First-principles data

[HSEsol] BiSb3Te6 (space group Pm): computed energy band gap = 0.21 eV [experiment: BiSb3Te6 (alloy, R-3m): band gap = 0.17 eV (FTIR absorption edge)]
[HSE06@PBE] ordered Zn0.25Cd0.75Se (space group I-42m): computed energy band gap = 1.40 eV
[HSE06@PBE] wurtzite MgTe (10-10) surface, slab thickness = 16.0 Å: computed energy band gap = 3.16 eV [experiment: bulk MgTe (β, wurtzite, P63mc): band gap = 3.49 eV (direct)]
[DFT (PBEsol)] Ga2AlAs3 (space group Imm2): computed energy band gap = 0.86 eV
[DFT (PBE)] TaMo4 (space group R-3m), (0001) surface, 18.2 Å film: computed energy band gap = 0.00 eV
[GW (G₀W₀@PBE)] ordered In0.5AlGa0.5O3 (space group R3): computed energy band gap = 4.70 eV
[DFT (PBE)] AlInO3 (space group P63/mmc): computed energy band gap = 2.38 eV
[optB88-vdW] ZnWO4 (space group P2/c), (001) surface, 7.4 Å film: computed energy band gap = 2.11 eV
[rev-vdW-DF2] W2S3Se (space group P2/m), sheet, 1 layer: computed energy band gap = 1.79 eV
[PBE+D3(BJ)] ordered ZrSnS2.5Se1.5 (space group Pm): computed energy band gap = 0.00 eV
[r2SCANh] rutile TiO2 (space group P42/mnm), (110) surface, 13.0 Å film: computed energy band gap = 3.35 eV [experiment: bulk TiO2 (rutile, P42/mnm): band gap = 3.05 eV]
[HSE06@PBE] Cs2RbI3 (110) surface (space group I4/mmm), slab thickness = 3.8 Å: computed energy band gap = 4.72 eV
[DFT (PBE)] Re3MoS3Se2Te3 (space group Cm): computed energy band gap = 0.00 eV
[r2SCAN+D3(BJ)] NbW3Se8 (space group Pm): computed energy band gap = 0.00 eV
[HSE06@PBE] SnO2 (space group P-3m1), free-standing 2D crystal, 1L: computed energy band gap = 4.17 eV [experiment: bulk SnO2 (rutile, P42/mnm): band gap = 3.8 eV (powder, UV-vis-NIR diffuse reflectance)]
[DFT (PBEsol)] Ti2CN (space group P4/mmm): computed energy band gap = 0.00 eV
[LDA (VWN)] MnFe2CoNi2 (space group P2/m): computed energy band gap = 0.00 eV
[hybrid DFT (HSE06)] ScAlSb2 (11-20) surface (space group R3m), slab thickness = 8.9 Å (remark: doubtful: the cells may differ in a second way, such as a distortion that only some of them made, so their differences needn't come from the stated change): computed energy band gap = 0.85 eV
[HSE06@PBE] Li2HfO3 (100) surface (space group C2/m), slab thickness = 4.7 Å: computed energy band gap = 5.93 eV
[hybrid DFT (HSE06)] ordered AlP0.4As0.6 (11-20) surface (space group R3m), slab thickness = 4.0 Å: computed energy band gap = 2.85 eV
[PBE0@PBE] B2AlN3 (100) surface (space group I-4m2), slab thickness = 4.1 Å: computed energy band gap = 2.15 eV
[DFT (PBEsol)] CdHgS2 (space group R3m), (11-20) surface, 8.4 Å film: computed energy band gap = 1.05 eV
[DFT (PBE)] CSi4 (space group C2/m), (010) surface, 7.0 Å film: computed energy band gap = 0.00 eV [experiment: Si0.8C0.2 (alloy, amorphous): band gap = 2.0 eV (film, plasma-deposited from SiH4 and C2H4)]
[DFT (PBEsol)] InAlS3 (10-10) surface (space group P63/mmc), slab thickness = 6.8 Å: computed energy band gap = 0.96 eV